Computed values

DFT-PBEsol gives Nb substituting for Cr in CrMn2Ni (Fm-3m) (1 in 8) (remark: doubtful) a lattice constant a of 5.679 Å, a mean dopant-site bond length (CN = 8) of 2.516 Å and a ΔV_atom/V_atom of 1.883 %.
DFT-r2SCAN predicts that Cd incorporated on the Au sublattice (Cd_Au) in K4AuCuAs2 (C2/m) (1 out of 4) has a lattice constant a of 7.777 Å, a lattice parameter b of 10.00 Å, a unit-cell parameter c of 5.907 Å and a ΔV_atom/V_atom of 1.009 %.
DFT-r2SCAN predicts that Rh2PdZn3 (P4/mmm) has a lattice constant a of 3.007 Å, a unit-cell parameter c of 8.985 Å, a mass per unit volume of 10.39 g/cm³, a ⟨dNN⟩ of 2.586 Å and a mean Pd–neighbor distance (8 nearest neighbors) of 2.635 Å.
DFT-r2SCAN gives vanadium incorporated on the Ga sublattice in D019 Mn3Ga (1 out of 6) (remark: not the ground state; doubtful) a lattice constant a of 5.509 Å, a unit-cell parameter c of 4.452 Å, a mean dopant-site bond length (CN = 12) of 2.730 Å and a ΔV_atom/V_atom of 1.467 %.
DFT-r2SCAN predicts that Mg incorporated on the Co sublattice (Mg_Co) in CoNiSi (Pnma) (1 out of 8) has a lattice constant a of 5.008 Å, a lattice parameter b of 3.682 Å, a unit-cell parameter c of 7.013 Å, a mean dopant-site bond length (CN = 13) of 2.584 Å and a ΔV_atom/V_atom of 2.933 %.
DFT-r2SCAN gives Be2Ge2PAs3 (C2) a lattice constant a of 11.98 Å, a lattice parameter b of 5.350 Å, a unit-cell parameter c of 5.342 Å and a cell angle beta (conventional cell) of 116.4 °.
DFT-HSE06 predicts that ordered CaSe0.8Te0.2 (I4/m) has a lattice constant a of 9.533 Å, a unit-cell parameter c of 6.049 Å, a mass per unit volume of 3.890 g/cm³, a ⟨dNN⟩ of 2.946 Å and a shortest interatomic distance of 2.926 Å.
DFT-PBEsol predicts that In incorporated on the Al sublattice (In_Al) in PuCoAl (P-62m) (doped with 11.1% indium) (remark: doubtful) has a lattice constant a of 6.633 Å, a unit-cell parameter c of 3.949 Å, a mean dopant-site bond length (CN = 12) of 2.921 Å and a ΔV_atom/V_atom of 1.660 %.
DFT-HSE06 gives Zr substituting for Mo in wolframite-type MgMoO4 (P2/c) (25% Zr) a lattice constant a of 4.708 Å, a lattice parameter b of 5.736 Å, a unit-cell parameter c of 5.020 Å and a ΔV_atom/V_atom of 4.095 %.
DFT-r2SCAN gives BaAg2Sn2 (I4/mmm) a lattice constant a of 4.847 Å and a unit-cell parameter c of 11.52 Å. In experiments on it, a = 4.81, c = 11.35 Å (single crystal, single-crystal X-ray diffraction).
r2SCAN+D3(BJ) gives P incorporated on the Se sublattice (P_Se) (site 4 of 4) in ZrSnSe4 (Cmc2_1) (1 out of 24) a lattice constant a of 3.809 Å, a lattice parameter b of 15.29 Å, a unit-cell parameter c of 10.83 Å, an average nearest-neighbor distance at the doped site of 2.272 Å and a ΔV_atom/V_atom of -0.868 %.
DFT-r2SCAN predicts that N incorporated on the Se sublattice (N_Se) in Ga3AlSeTe5 (Cm) (1 out of 5) has a lattice constant a of 13.78 Å, a lattice parameter b of 4.129 Å, a unit-cell parameter c of 12.17 Å, a mean dopant-site bond length (CN = 2) of 1.794 Å and a ΔV_atom/V_atom of -1.065 %.
DFT-PBEsol gives Er incorporated on the Bi sublattice (Er_Bi) in Bi2Si3O9 (P6_3/m) (1 out of 4) a lattice constant a of 6.704 Å, a unit-cell parameter c of 9.752 Å, a mean dopant-site bond length (CN = 3) of 2.158 Å and a ΔV_atom/V_atom of -1.321 %.
DFT-PBEsol gives YInSe2 (R3m) a lattice constant a of 4.044 Å, a unit-cell parameter c of 23.17 Å, a mass per unit volume of 5.490 g/cm³, a ⟨dNN⟩ of 2.933 Å and a mean Se–neighbor distance (3 nearest neighbors) of 2.845 Å.
DFT-r2SCAN gives Bi incorporated on the S sublattice (Bi_S) (site 1 of 5) in a sheet of TiSn4S5Se5 (1 out of 10) a lattice constant a of 3.719 Å, a lattice parameter b of 16.56 Å, a geometric thickness (center to center of the outermost atoms) of 4.007 Å, a mean dopant-site bond length (CN = 3) of 2.723 Å and an areal strain based on area per atom of 2.175 %.
DFT-r2SCAN predicts that P incorporated on the S sublattice (P_S) (site 1 of 3) in La3MnGaS7 (P6_3) (1 out of 14) (remark: not the ground state) has a lattice constant a of 10.24 Å, a unit-cell parameter c of 6.167 Å, an average nearest-neighbor distance at the doped site of 2.232 Å and a ΔV_atom/V_atom of 0.651 %.
DFT-r2SCAN predicts that N incorporated on the C sublattice (N_C) (site 2 of 2) in Ti4GaC3 MAX phase (doped with 5.56% nitrogen) has a lattice constant a of 3.077 Å, a unit-cell parameter c of 23.13 Å, a mean dopant-site bond length (CN = 6) of 2.140 Å and a ΔV_atom/V_atom of -0.407 %.
DFT-HSE06 gives As incorporated on the N sublattice (As_N) (next to 4 Al) in ordered Sc0.25Al0.75N (Amm2) (1 out of 32) a lattice constant a of 3.195 Å, a lattice parameter b of 6.441 Å, a unit-cell parameter c of 9.062 Å, a mean dopant-site bond length (CN = 4) of 2.323 Å and a ΔV_atom/V_atom of 2.437 %.
DFT-PBEsol predicts that ordered In0.5Al0.5Se (Cc) has a lattice constant a of 9.690 Å, a lattice parameter b of 8.684 Å and a unit-cell parameter c of 6.434 Å.
r2SCAN+D3(BJ) predicts that Sb8Se3 (C2/m) has a lattice constant a of 7.277 Å, a lattice parameter b of 4.205 Å and a unit-cell parameter c of 21.08 Å.
DFT-r2SCAN gives Br incorporated on the B sublattice (Br_B) in V3B2 (P4/mbm) (1 out of 12) a lattice constant a of 5.765 Å, a unit-cell parameter c of 3.055 Å, an average nearest-neighbor distance at the doped site of 2.207 Å and a ΔV_atom/V_atom of 3.966 %.
DFT-PBEsol predicts that Sn incorporated on the In sublattice (Sn_In) (site 2 of 2) in Gd3InO6 (R-3) (1 out of 4) has a lattice constant a of 9.641 Å, a unit-cell parameter c of 11.11 Å, a mean dopant-site bond length (CN = 6) of 2.236 Å and a ΔV_atom/V_atom of 0.559 %.
DFT-r2SCAN gives Ge incorporated on the In sublattice (Ge_In) (site 3 of 3) in La3In5 (Cmcm) (1 out of 20) a lattice constant a of 10.46 Å, a lattice parameter b of 8.477 Å, a unit-cell parameter c of 10.59 Å, a mean dopant-site bond length (CN = 10) of 3.302 Å and a ΔV_atom/V_atom of -1.004 %.
DFT-r2SCAN predicts that In8PAs7 (Cm) has a lattice constant a of 7.448 Å, a lattice parameter b of 4.301 Å and a unit-cell parameter c of 28.20 Å.
DFT-r2SCAN gives Sc4Zr5 (I4/mmm) a lattice constant a of 9.695 Å, a unit-cell parameter c of 4.562 Å, a mass per unit volume of 4.925 g/cm³, a ⟨dNN⟩ of 3.164 Å and a shortest interatomic distance of 3.156 Å.
DFT-PBEsol predicts that a (110) surface slab of WCu4Al3 (ca. 8 Å thick) has a lattice constant a of 3.937 Å, a lattice parameter b of 13.33 Å, a ⟨dNN⟩ of 2.501 Å and a geometric thickness (center to center of the outermost atoms) of 6.311 Å.
DFT-r2SCAN gives Ta3TiC4 (R-3m) a lattice constant a of 3.136 Å, a unit-cell parameter c of 30.67 Å, a mass per unit volume of 12.18 g/cm³, a ⟨dNN⟩ of 2.213 Å and a shortest interatomic distance of 2.200 Å.
DFT-r2SCAN gives Y3MnAl3Ge2 (P-62m) (remark: not the ground state) a lattice constant a of 6.953 Å and a unit-cell parameter c of 4.240 Å.
DFT-r2SCAN gives F substituting for O in BaIn2O4 (I41/amd) (1 in 16) a lattice constant a of 6.836 Å, a unit-cell parameter c of 9.840 Å, a mean dopant-site bond length (CN = 4) of 2.448 Å and a ΔV_atom/V_atom of 1.750 %.
DFT-r2SCAN gives F incorporated on the O sublattice (F_O) (site 14 of 15) in Magnéli phase Ti8O15 (1 out of 30) a lattice constant a of 5.545 Å, a lattice parameter b of 7.125 Å, a unit-cell parameter c of 13.41 Å, a mean dopant-site bond length (CN = 3) of 2.141 Å and a ΔV_atom/V_atom of 0.625 %.
DFT-PBEsol gives Heusler TaRu2Al a lattice constant a of 6.123 Å, a mass per unit volume of 11.86 g/cm³, a ⟨dNN⟩ of 2.651 Å and a mean Ru–neighbor distance (8 nearest neighbors) of 2.651 Å. As measured, it has a = 6.13 Å (powder X-ray diffraction).
DFT-r2SCAN gives Ag4Zn (C2/m) a lattice constant a of 9.044 Å, a lattice parameter b of 4.066 Å, a unit-cell parameter c of 6.382 Å, a mass per unit volume of 9.917 g/cm³, a ⟨dNN⟩ of 2.838 Å and a cell angle beta (conventional cell) of 134.8 °.